Simulation summary

BiOSbSr4 (I4mm) / r²SCAN / atomic volume 31 Å³ per atom
AsGaIn2P2 (I-4m2) / r²SCAN / atomic volume 25 Å³ per atom
GeMgS4Zn (I-4) / r²SCAN / low-frequency dielectric constant 8
BiCsI6Pb (P312) / r²SCAN / atomic volume 54 Å³ per atom
IrRu3 (P6_3/mmc) / MS-PBEl (remark: doubtful) / electronic DOS in a window of about ±0.2 eV centered on the Fermi energy 0.812 states/eV per atom
In2TeS4 (C2/m), -2.25% biaxial strain in the (001) plane / PBEsol+D3(BJ) (remark: doubtful: it relaxed to a cell whose proportions differ from the given one's by over 8%) / strain-induced change in total energy 4.625 meV/atom / avg. in-plane stress (+ = tension) -1.381 GPa
ZnTe (F-43m), +1.5% uniaxial strain along [111], other dimensions held / CAM-B3LYP / theoretical minimum direct energy gap 4.612 eV [lab value: unstrained ZnTe (F-43m): band gap = 2.26 eV]
AlN3Sc2 (P2_1/m) / LDA / hole effective mass (harmonic mean over directions) 0.431 m_e
Mg2Zn3Se4Te (R3m) / SevenNet-0 (machine-learned potential) / lowest Γ-point phonon frequency excluding acoustic modes (imaginary reported as negative) 31.05 cm-1
CuNbZn2 (P4/mmm) / PBEsol / Debye characteristic temperature from elastic data 380.1 K
Ru2CuPtO8 (Immm), -1% biaxial strain in the (100) plane / r²SCAN / lattice parameter a 6.285 Å / unit-cell parameter b 6.211 Å / length of lattice vector c 6.320 Å / calculated density 7.926 g cm⁻³ / mean nearest-neighbour (NN) spacing 1.907 Å / shortest O–X distance (X in the first shell) 1.859 Å
AlCu2Pt (I-4m2) / r²SCAN / K_0 184 GPa
ordered Al0.5Ga0.5Co (Fm-3m) / r²SCAN / ΔE_f -0.4 eV/atom
K6O2S (P-31m) / PBEsol0 (remark: without LO-TO splitting) / top zone-centre optical mode 309 cm-1
NbTa2VC2 (Pm) / PET-OMAD-S (machine-learned potential) / lowest Γ-point phonon frequency excluding acoustic modes (imaginary reported as negative) 129.8 cm-1
HfNbSi (Ima2) / PET-OMat-S (machine-learned potential) (remark: without LO-TO splitting) / top zone-centre optical mode 368 cm-1